DFT results

crystal, space group, case, lab value, functional, remark, result
GaN, -, -, bulk modulus = 202.4 GPa (experimental value quoted from Tsuchiya et al.), GFN1-xTB (tight binding), -, bulk elastic modulus 98 GPa
NaMg4LaAs4, P2/m, -, -, PET-OMat-S+D3(BJ) (machine-learned potential), -, E_f -0.8 eV per atom
Ni, #229, -, Ni (Fm-3m): volume = 10.94 Å³/atom (diffraction), PBE, -, average volume per atom 11 Å^3/atom
ordered Cs₀.₅Rb₀.₅ScSe₂, #12, "-1.5% uniaxial strain along [001], other dimensions held", -, PBE, doubtful, electron band mass 0.62 m₀
WNbO₄, #65, -, -, PBEsol, without LO-TO splitting, top zone-centre optical mode 711 cm-1
Al3PAs2, I-4m2, -, -, r²SCAN0, -, calculated lowest direct band-gap energy E_dir 3.444 eV
Nb₂WSnSe₈, #44, -, -, LDA, doubtful, "near-Fermi-level density of states (DOS, window half-width ≈ 0.4 eV) 0.586 states/eV per atom"
PbSiO₄, #216, -, -, PBE, -, longitudinal sound velocity v_l (polycrystalline) 5.213 km s⁻¹
TlGa₃AlAs₅, #160, -, -, GFN1-xTB (tight binding), -, average volume per atom 25 Å^3/atom
BO₂N, -, "two-dimensional crystal, -1% uniaxial strain in its plane, at right angles to a shortest lattice vector", -, LDA, doubtful, ionization energy 7.8 eV
CsPbSnI₅, #69, -, -, LDA, without LO-TO splitting, top zone-centre optical mode 124 cm-1
InGaNAs, #160, +4.5% shear strain between [0001] and [1-100], -, MACE-MPA-0 (machine-learned potential), -, E(ε) − E(0) 2.678 meV per atom; σ_shear 0.978 GPa